Computed values

cesium sulfide CsS3 in P-1 by HSE => theoretical least direct gap 2.71 eV
samarium rhodium germanide SmRh2Ge2 in I4/mmm by r²SCAN => formation energy -0.97 eV per atom
CeZrRe4 intermetallic in P-3m1, (10-10) facet by GGA-PBE => work function 3.28 eV
arsenolite (As4O6) by DD-r2SCANH with spin-orbit coupling => excess of the least direct gap over the band gap by DD-r2SCANH 0.06 eV
Si: silicon with 1 B, 1 O and 1 H added, and 2 Si removed, structure 918eb6 by PBEsol => energy from the start -0.09 eV
copper scandium oxide CuScO3 in P63/mmc by r²SCAN => formation energy -2.17 eV per atom
Au in Fm-3m, (100) surface by GGA-PBE => work function 5.10 eV; vs expt.: work function 5.22 eV ((100) face)
monovacancy in HfO2 (polar phase, CN = 4 site, Δμ(O) = −4 eV) by r2SCAN (Freysoldt) => relaxation energy of the first electron 1.16 eV, binding energy 0.000 eV
LiZnVO4 in R3, gap: HSE06, wavelength: 589, thickness: 500 by r2SCAN with independent particles and HSE06's gap => spread of the onset of absorption between polarisations 0.01 eV, absorption coefficient at 589 nm 0.00 per μm, electronic permittivity by independent particles 3.57, Abbe number 26.4
hexagonal K2SiF6, site: K1 by r2SCAN+U ΔSCF estimate, scaled to measurement => estimated energy of Eu²⁺'s lowest 4f-5d absorption 4.06 eV
Ru: the Ru(0001) surface with 1 C, 1 Ru and 3 H added, structure 1e02d0 by PBEsol => energy from the start -0.69 eV
Pt overlayer on Ir(111) at a temperature of 250 °C and a pressure of 10000 Pa by PBE => lowest exchange energy with the second layer 0.48 eV, barrier of O + H 0.85 eV, barrier of OH + H 0.25 eV, log10 of the cleaning time in seconds -4.40
BaAl2 intermetallic in P4/nmm by GGA-PBE => magnetic moment 0.00 μB per atom
YAgSe2 in P212121 by r²SCAN => volume 24.9 Å³ per atom
Ca3Pb intermetallic in Pm-3m, (110) facet by GGA-PBE => surface energy 0.55 J/m²
nickel rhodium arsenide NiRh3As2 in P-4m2, (111) facet by learned potential, on a structure that it relaxed and DFT didn't => adsorption energy of H by a learned potential, which relaxed the structure -0.70 eV, adsorption energy of CH3 by a learned potential, which relaxed the structure 0.37 eV, adsorption energy of H less that of CH3 by a learned potential, which relaxed the structure -1.07 eV
CH3/Si(111) under +1.2% strain by LDA => grafting energy 0.278 eV per site, ionisation potential 3.82 eV
CsCl-type LiPd, (310) facet by r2SCAN+rVV10 => surface energy 1.40 J/m²
Zr2CBr2 in P-3m1 by rev-vdW-DF2 => theoretical band gap 0.00 eV
HfNBr in Pmmn by r2SCAN+D4 => density 7.05 g/cm³, energy above competing phases 11 meV/atom
Cu2O grown at 890 °C (anion share 1) with N at a doping level of 10^17.5 cm⁻³ by r2SCAN => acceptor level 0.160 eV, log10 of the compensating charge per cm³ 16.17
ThIr2Al3 in P6/mmm by r²SCAN => formation energy -0.89 eV per atom
sodium niobium molybdenum oxide NaNbMoO6 in Ima2 by r2SCAN+U => formation energy -2.39 eV per atom
GaAs grown at 875 °C (anion share 0.45) with Be at a doping level of 10^19 cm⁻³ by r2SCAN => log10 of the holes per cm³ 19.00, acceptor level 0.0202 eV, log10 of the solubility per cm³ 20.60, supersaturation -0.821 eV